B3 AlAs / a search for surface states (r2SCAN) / calculated energy range of the band gap covered by surface states: 0.49 eV / calculated intrusion of filled surface bands into the bulk gap: 0.00 eV / calculated energy depth to which empty surface states extend into the bandgap: 0.49 eV
RbNaY2O4 (P63/mmc) / r2SCAN / net magnetization: 0.00 μB/atom
titanium aluminum lead nitride (Ti<sub>8</sub>Al<sub>2</sub>Pb<sub>3</sub>N<sub>4</sub>) (Pm) / r2SCAN / volume per atom: 15.0 Å³/atom
platinum sulfide (PtS) (P4<sub>2</sub>/m) / r2SCAN / net magnetization: 0.00 μB/atom
thallium tungsten oxide (Tl<sub>2</sub>WO<sub>4</sub>) (C222<sub>1</sub>), (001) face / r2SCAN+rVV10 / surface energy per unit area: 0.23 J m⁻²
manganese indium gallium oxide (MnInGa<sub>2</sub>O<sub>6</sub>) (P-1) / HSE06 / net magnetization: 0.00 μB/atom
LiInS2 (Pna21), gap: HSE06 / the Bethe-Salpeter equation (on r2SCAN's bands) / E<sub>b</sub>^BSE (lowest singlet exciton): 0.205 eV / energy of the first bright exciton relative to the lowest singlet exciton: 0.000 meV / splitting between the lowest singlet and the first non-dark singlet: 0.000 meV / total oscillator strength per unit volume of the lowest-energy bright exciton: 0.53 per nm³ / lowest bright exciton oscillator strength for optimally polarised light: 1.6 per nm³ / singlet–triplet energy gap ΔE<sub>ST</sub>: 50.3 meV
(112) infinite-layer CaCuO<sub>2</sub> surface / r2SCAN (remark: may be polar) / surface energy per unit area: 1.82 J m⁻²
(111) intermetallic CaSn surface (Cmcm) / PBEsol / surface energy per unit area: 0.61 J m⁻²
titanium beryllium silicide (TiBeSi) (P6<sub>3</sub>/mmc), (10-11) face / r2SCAN / WF: 3.89 eV
Ca<sub>9</sub>O<sub>18</sub>Si<sub>4</sub> (P2<sub>1</sub>/c) / HSE06 / E<sub>f</sub>: -3.03 eV/atom
nickel rhodium phosphide (Ni<sub>2</sub>RhP) (Cmcm), (112) face / the study of adsorption in BEEF-vdW (on RPBE's structures) / σ<sub>BEEF</sub>-vdW(ΔE<sub>ads</sub>(C)): 0.32 eV / BEEF-vdW ensemble standard deviation of the CH<sub>3</sub> adsorption energy: 0.17 eV / BEEF-vdW ensemble spread of the difference between the C* and CH<sub>3</sub>* binding energies: 0.27 eV
Hf<sub>29</sub>N<sub>18</sub>O<sub>32</sub>Ti (Cm), point defect V<sub>N</sub><sup>×</sup>, N-rich limit / r2SCAN / energy of formation: 4.88 eV
calcium hafnium zirconium oxide (Ca<sub>2</sub>HfZrO<sub>6</sub>) (P2<sub>1</sub>/c) / r2SCAN, of the electrons alone, at long wavelengths / birefringence magnitude: 0.019
cesium yttrium telluride (CsYTe<sub>2</sub>) (P6<sub>3</sub>/mmc) / HSE06 / calculated energy gap: 2.00 eV
wurtzite-derived Mg<sub>2</sub>N<sub>3</sub>Sb / r2SCANh / net magnetization: 0.00 μB/atom
Nb<sub>3</sub>Sb<sub>2</sub>Te<sub>5</sub> (I-43m), point defect V<sub>Sb</sub><sup>×</sup> / r2SCAN+rVV10 / net moment change per monovacancy (ΔM<sub>vac</sub>): 0.74 μ_B
CsAlW2O8 (Cmcm) / r2SCAN / volume per atom: 14.8 Å³/atom
perovskite GdO<sub>3</sub>Sc / PBEsol ΔSCF, scaled to measurement / estimated E<sub>abs</sub> (Ce³⁺, lowest 4f→5d): 3.54 eV
intermetallic Ni<sub>3</sub>Pd (C2/m) / r2SCAN / net magnetization: 0.67 μB/atom [measured: Ni0.75Pd0.25 (alloy, Fm-3m): saturation moment per atom = 0.59 μB]
K7LaIrTa7O24 (R3m) / r2SCANh / E<sub>f</sub>: -2.85 eV/atom
sodium tin arsenide (NaSn<sub>2</sub>As<sub>2</sub>) (R-3m) / r2SCAN+rVV10 / mean specific surface energy of the Wulff polyhedron: 0.61 J m⁻² / area fraction of the dominant facet family in the Wulff shape: 34 % / flatness of the crystal's equilibrium form: 1.11 / elongation of the Wulff shape: 1 / degree of sphericity of the equilibrium crystal habit: 0.94 / formation energy of a 5 nm nanoparticle: -0.200 eV/atom
As<sub>3</sub>B<sub>4</sub>S<sub>4</sub> (P-3) / r2SCAN+rVV10 / volume per atom: 17.4 Å³/atom
lithium magnesium zirconium nitride (LiMg<sub>3</sub>Zr<sub>4</sub>N<sub>8</sub>) (P-4m2) / r2SCAN / density: 5.05 g/cc / energy relative to competing phases: 85 meV/atom / cohesive energy per atom: 5.71 eV/atom / density of states at the Fermi level: 0.24 per eV per atom